Computed values

fluorite-type Br2Sr by DFT (PBEsol) → calculated band gap 4.1 eV
NaCl-type SrTe by HSE06@PBE → calculated band gap 2.4 eV [experiment: smallest direct gap = 3.6 eV (optical spectroscopy)]
2H-S2Sn [P-3m1], +1% equibiaxial strain in (0001), other strain components zero by DFT-LDA → energy relative to the unstrained cell 2.114 meV/atom, mean in-plane stress, positive in tension 1.630 GPa
BeZnSeTe [P3m1], -0.5% biaxial strain in the (0001) plane by PET-OMat-S+D3(BJ) (machine-learned potential) → energy relative to the unstrained cell 0.513 meV/atom, mean in-plane stress, positive in tension -0.738 GPa